Q: What does HSE06+D3(BJ) give for CS2 (carbon bisulfide) (space group R-3c) (at 8 GPa)?
A: The calculated lowest direct bandgap is 2.518 eV.

Experimentally, unstrained InSb (F-43m) has a band gap of 0.16 eV.
Task: estimate the MVS result for zincblende indium monoantimonide (space group F-43m) (-2% uniaxial strain along [110]).
Answer: calculated lowest direct bandgap 1.325 eV

Q: What does HSEsol give for Li6AsBi (space group P-6m2)?
A: The calculated lowest direct bandgap is 1.599 eV.

Task: estimate the DFT (PBEsol) result for L21 AlFe2Nb.
Answer: calculated lowest direct bandgap 0.194 eV

Task: estimate the hybrid DFT (HSE06) result for Al2SnTe (space group I-42d).
Answer: calculated lowest direct bandgap 1.769 eV

Q: What does hybrid DFT (HSE06) give for PbBaCl4 (space group P4/mmm)?
A: The calculated lowest direct bandgap is 4.781 eV.

Q: What does DFT (PBEsol) give for ZnHg2MgCd2S6 (space group Cm) (-3% biaxial strain in the (001) plane, other dimensions held)?
A: The calculated lowest direct bandgap is 0.896 eV.

Task: estimate the HSE06+D3(BJ) result for BiSb3S6 (space group Pm).
Answer: calculated lowest direct bandgap 0.977 eV

Q: What does HSE12 give for AlIn2P3 (space group C222_1)?
A: The calculated lowest direct bandgap is 2.467 eV.

Q: What does PBEsol+D3(BJ) give for Al3P2As (space group Imm2) (at 3 GPa)?
A: The calculated lowest direct bandgap is 1.417 eV.

Task: estimate the optB88-vdW result for TlKTeSe4 (space group Cm) (+1.6% biaxial strain in the (001) plane).
Answer: calculated lowest direct bandgap 0.900 eV

Q: What does SG4 give for As2S2Se (space group R-3m) (on the lattice of Sb2S2Se)?
A: The calculated lowest direct bandgap is 0.749 eV.

Q: What does hybrid DFT (HSE06) give for K2RbNaOI2 (space group I4mm)?
A: The calculated lowest direct bandgap is 2.482 eV.

Task: estimate the r2SCAN+D4 result for Li2TlBiO4 (space group I-42m).
Answer: calculated lowest direct bandgap 2.125 eV

Task: estimate the r2SCANh result for AlSiTe (space group R-3m).
Answer: calculated lowest direct bandgap 2.057 eV

Measurements on unstrained AlSb (zincblende, F-43m) find a smallest direct gap of 2.3 eV (295 K, critical point E0, electroreflectance).
Task: estimate the hybrid DFT (HSE06) result for AlSb (space group F-43m) (-1.5% biaxial strain in the (110) plane).
Answer: calculated lowest direct bandgap 2.305 eV